Calculated properties

Calculations on ordered RbI1.5Br0.5 [#63] with r2SCAN+rVV10 yield a V/N of 46 Å³ per atom.

Calculations on RhMgKF6 [#216] with rev-vdW-DF2 yield a V/N of 14 Å³ per atom.

Calculations on NaAsS2 [#9] with r2SCAN meta-GGA yield a V/N of 24 Å³ per atom. In the lab, NaAsS2 (P21/c) shows a volume of 23.13 Å³/atom (diffraction).

With r2SCAN meta-GGA, we obtain for BiCs2H [#62] a V/N of 45 Å³ per atom.

Calculations on CoZr2 [#140] with r2SCAN meta-GGA yield a V/N of 18 Å³ per atom. Experiment gives it a volume of 18.62 Å³/atom (diffraction).

With r2SCAN meta-GGA, we obtain for Au2Y3 [#127] a V/N of 25 Å³ per atom. Experimentally, it has a volume of 25.38 Å³/atom (293 K, diffraction).

Calculations on BiSF [#62] with r2SCAN+rVV10 yield a V/N of 19 Å³ per atom.

Calculations on TiRbF5 [#51] with r2SCAN meta-GGA yield a V/N of 15 Å³ per atom.

With DFT (PBEsol), we obtain for Al4ZnNi2La [#71] a V/N of 17 Å³ per atom.

With r2SCAN meta-GGA, we obtain for MnGe3Te4 [#160] a V/N of 27 Å³ per atom.

Calculations on Mg2Li [#139] with r2SCAN meta-GGA yield a V/N of 21 Å³ per atom.

Calculations on Hf5Ge3C [P63/mcm] with r2SCAN+rVV10 yield a V/N of 17 Å³ per atom.

Calculations on TlSe-type InTlTe2 with r2SCAN+rVV10 yield a V/N of 33 Å³ per atom. Experimentally, it has a volume of 32.38 Å³/atom (diffraction).

With r2SCAN+rVV10, we obtain for CsInBr3 [P21/c] a V/N of 40 Å³ per atom.

Calculations on Pb2DyNa [#139] with r2SCAN meta-GGA yield a V/N of 29 Å³ per atom.

Calculations on GaTeI [#62] with r2SCAN+D4 yield a V/N of 35 Å³ per atom.